DFT results

strained cells' levels (r2SCAN, without spin-orbit coupling) gives Cs2LiBiBr6 (space group P-3m1) (temperature: 300, bands: hse06, carriers: holes, doping: 19) a valence-band deformation potential of 0.7 eV.

r2SCAN+rVV10 predicts that PdGa2Se4 (space group I4/m) has a net magnetic moment μ of 0.0 μB per atom.

In experiments on Mg2PtSi (P63/mmc), the volume is 16.73 Å³/atom (diffraction). r²SCAN predicts that Mg2PtSi (space group P63/mmc) has an atomic volume of 17 A^3/atom.

r²SCAN predicts that Sc2O (space group I41/amd) has a plasma energy ħω_p (r2SCAN) of 2.59 eV, a r2SCAN resistivity of a square wire of width 8 nm at 300 K of 56.1 μΩ-cm, an electrical resistivity due to phonon scattering at 77 K, calculated with Ziman's formula and the r2SCAN functional of 4.88 μΩ-cm, a temperature coefficient of the phonon-limited resistivity at 300 K in r2SCAN of 0.41 % per K, a Drude momentum relaxation time at T = 300 K calculated with r²SCAN of 13.8 fs and a resistivity anisotropy ρ_max/ρ_min (r2SCAN) of 1.58.

When CuCrO2 (R-3m) is measured, the ordered moment is 2.8 μB (for Cr, give or take 0.2, the largest moment of an elliptical helix, at 5 K, by neutron diffraction, on a single crystal). r2SCAN+U predicts that 2H-copper(I) chromite has a maximum atomic magnetic moment μ_max of 2.44 μB, a μ_0M_s of 0.00 T and an E(lowest non-FM order) − E(FM) of -4 meV per magnetic atom.

r²SCAN predicts that YIr (space group Pnma) has an RMS Fermi velocity vF,rms of 3.69 10⁵ m/s.

r²SCAN predicts that CaTh2Cu2P4 (space group R-3m) has a ΔHf of -1.2 eV/atom.

r²SCAN predicts that CaBiO2Br (space group Cmcm) has a net magnetic moment μ of 0.0 μB per atom.

a calculation of effective masses (r2SCAN on HSE06's structure, without spin-orbit coupling) predicts that Mg4P2Te (space group I-4m2) has a minimum eigenvalue of the hole effective-mass tensor of 0.72 m₀, a hole effective mass in the heaviest direction of 1.40 m₀, an energy separation to the next band at the valence band maximum of 0.00 eV, a smallest vertical gap to the next band up among states near the conduction band edge of 0.15 eV and a minimum VB1–VB2 splitting over states near the VBM of 0.00 eV.

scattering in proportion to the density of states in r2SCAN with spin-orbit coupling predicts that CsPbSb (space group Imm2) (temperature: 600) has an undoped Seebeck coefficient at 600 K (scattering rate proportional to the DOS) of 360 uV/K.

r²SCAN predicts that KMo6S8 (space group R-3) has a degree of current spin polarization (negative when minority-spin dominated) of 8 %, a lowest intraband plasma frequency over all polarization directions of 1.37 eV, a highest Drude plasma frequency along any direction of 1.42 eV, a resistivity scaling figure of merit ρ0 × λ of 45.7 10⁻¹⁶ Ω m², a minimum ρλ over the transport axes of 45.2 10⁻¹⁶ Ω m² and a resistivity scaling figure of merit ρ0 × λ (worst axis) of 46.8 10⁻¹⁶ Ω m².

Experiment gives ZrS2 (P-3m1) a band gap of 1.7 eV. G0W0 with spin-orbit coupling gives 1T-zirconium disulphide a calculated band gap Eg of 2.2 eV.

r2SCAN+rVV10 predicts that SrPd2Bi2 (space group P4/nmm) has a degree of current spin polarization (negative when minority-spin dominated) of 0.0 %, an RMS Fermi velocity vF,rms of 5.68 10⁵ m/s, a lowest intraband plasma frequency over all polarization directions of 2.28 eV, a resistivity scaling figure of merit ρ0 × λ of 19.5 10⁻¹⁶ Ω m², a minimum ρλ over the transport axes of 15.0 10⁻¹⁶ Ω m² and a resistivity scaling figure of merit ρ0 × λ (worst axis) of 49.5 10⁻¹⁶ Ω m².

r2SCAN, of the electrons alone, at long wavelengths predicts that PbCuScS3 (space group P21/m) has a refraction index of 3.060 and a double refraction of 0.271.

r²SCAN predicts that Ti2NiB2 (space group Cmmm) has an atomic volume of 10 A^3/atom.

r²SCAN predicts that NaAlSi3O8 (space group Pc) (remark: without LO-TO splitting) has a maximum zone-center phonon frequency (no LO-TO splitting) of 1172 1/cm.

LDA predicts that Tc2H (space group P-31m) has a mass density of 11.11 g cm⁻³ and a total DOS at the Fermi energy of 0.50 per eV per atom.

r²SCAN predicts that LiMgGa2 (space group I4/mmm) has a net magnetic moment μ of 0.0 μB per atom.

r²SCAN predicts that Ti2AlN MAX phase has an atomic volume of 13 A^3/atom.

r2SCAN+rVV10 predicts that LiBTe2 (space group I-42d) has an atomic volume of 23 A^3/atom.

Experimentally, CuAlS2 (I-42d) has a band gap of 3.4 eV. DD-r2SCANH with spin-orbit coupling gives chalcopyrite copper aluminium disulphide (space group I-42d) a calculated band gap Eg of 3.5 eV.

HSE predicts that Hg2Zn2(SO4)3 (space group C2/c) has a calculated Eg^dir of 4.50 eV.

r2SCAN+U gives Bi7Ni2Fe3O18 (space group P3) an atomic volume of 13 A^3/atom.

r²SCAN gives RuHg3 (space group Pm-3m) a mass density of 15.66 g cm⁻³, an energy above the lowest-energy combination of other phases of 408 meV per atom, a cohesive energy of 1.51 eV/atom and a total DOS at the Fermi energy of 0.28 per eV per atom.